Calculated properties

Calculations on a (100) slab of Mg5Zn4 (I4/mmm, tetragonal) (slab thickness = 13.1 Å) with HSEsol yield a calculated band-gap energy of 0.0 eV.
Calculations on the (110) surface of NiBi2 (Pa-3) (4.6 Å film) with DFT-LDA yield a calculated band-gap energy of 0.0 eV.
With DFT-LDA, we obtain for a (010) slab of ScNiGe (Pnma, orthorhombic) (slab thickness = 4.0 Å) a calculated band-gap energy of 0.0 eV.
Calculations on a (10-10) slab of Mg4AuZn3 (R-3m, rhombohedral) (slab thickness = 6.6 Å) with HSE03 yield a calculated band-gap energy of 0.0 eV.
With HISS, we obtain for MgLaSn (I4/mmm, tetragonal) a calculated band-gap energy of 0.0 eV.
Calculations on a (101) slab of Y5CuGa4 (P4/mmm, tetragonal) (slab thickness = 3.4 Å) with HISS yield a calculated band-gap energy of 0.0 eV.
Calculations on the (110) surface of CsCl2 (I4/mmm) (10.0 Å film) with hybrid DFT (HSE06) yield a calculated band-gap energy of 4.0 eV.
With DFT-LDA, we obtain for ScNi2Zn (P4/mmm, tetragonal) a calculated band-gap energy of 0.0 eV.
With DFT (r2SCAN), we obtain for a (110) slab of IrPdCuGa (F-43m, cubic) (slab thickness = 8.4 Å) a calculated band-gap energy of 0.0 eV.
Calculations on HfZr2TiS8 (Pm) with DFT-LDA yield a calculated band-gap energy of 0.5 eV.
With HLE17, we obtain for ZrAuNi4 (F-43m, cubic) a calculated band-gap energy of 0.0 eV.
With DFT (r2SCAN), we obtain for a (100) surface slab of Rb2PBr5 (around 12 Å in thickness, indices relative to the ordered structure's axes, outermost Br exchanged for I) a calculated band-gap energy of 2.4 eV.
With DFT (r2SCAN), we obtain for BaN6 (P21/m) a calculated band-gap energy of 4.3 eV.
Calculations on a (010) slab of Ag2MnCr2S6 (C2/m, monoclinic) (slab thickness = 15.4 Å) with hybrid DFT (HSE06) yield a calculated band-gap energy of 0.9 eV.
With HSEsol, we obtain for a (100) slab of ScCo4Sn2Ge4 (I-42m, tetragonal) (slab thickness = 9.7 Å) a calculated band-gap energy of 0.0 eV.
In experiments on bulk GaAs0.4P0.6 (alloy, F-43m), the band gap is 2.1 eV (300 K). Calculations on a (100) slab of Ga5P3As2 (C2, monoclinic) (slab thickness = 4.4 Å) with HSE06@PBE yield a calculated band-gap energy of 0.5 eV.
Calculations on In3AlSb3As (Pm) with B3PW91 yield a calculated band-gap energy of 0.7 eV.
Calculations on CuAlSeS (Cc, monoclinic) with DFT (PBEsol) yield a calculated band-gap energy of 1.3 eV.
Calculations on Na4UO5 (I4/m) with r2SCAN+D3(BJ) yield a calculated band-gap energy of 2.5 eV.
Calculations on Hf2ZrSnS8 (Pm, monoclinic) with HSE06+D3(BJ) yield a calculated band-gap energy of 1.4 eV.
Experimentally, WS2 (P63/mmc) has a band gap of 1.3 eV (single crystal, p-type). Calculations on 2H-tungsten disulfide (P63/mmc, hexagonal) with HSE06@PBE yield a calculated band-gap energy of 1.5 eV.
Calculations on a (110) slab of Zr3RuO (Cmcm, orthorhombic) (slab thickness = 9.4 Å) with HSE12 yield a calculated band-gap energy of 0.0 eV.
Calculations on the (010) surface of Mo2N3 (Cm) (4.3 Å film) with hybrid DFT (HSE06) yield a calculated band-gap energy of 0.2 eV.
With hybrid DFT (HSE06), we obtain for a (10-10) slab of Mg2YPd4Al (R-3m, rhombohedral) (slab thickness = 3.9 Å) a calculated band-gap energy of 0.0 eV.
Calculations on a (110) slab of strontium pyrophosphate (C2/m, monoclinic) (slab thickness = 11.4 Å) with HSE12s yield a calculated band-gap energy of 5.9 eV.
Calculations on a (010) slab of Sc6PAs5 (C2/m, monoclinic) (slab thickness = 11.4 Å) with DFT (PBEsol) yield a calculated band-gap energy of 0.0 eV.
With hybrid DFT (HSE06), we obtain for an isolated sheet of PbGe2Br6 (C2/m, monoclinic) (1 ML) a calculated band-gap energy of 3.2 eV.
Calculations on Y6P2As3Sb (C2/m, monoclinic) with WC yield a calculated band-gap energy of 0.0 eV.
With hybrid DFT (HSE06), we obtain for a (010) slab of Sc3SiSe2 (C2/c, monoclinic) (slab thickness = 11.4 Å) a calculated band-gap energy of 0.0 eV.
With DFT (PBEsol), we obtain for potassium oxide (P42/mnm, tetragonal) a calculated band-gap energy of 0.7 eV.
With DFT (PBEsol), we obtain for MnCo2As2 (P-3m1) a calculated band-gap energy of 0.0 eV.
Calculations on BiSF (P3m1, trigonal) with DFT-LDA yield a calculated band-gap energy of 1.4 eV.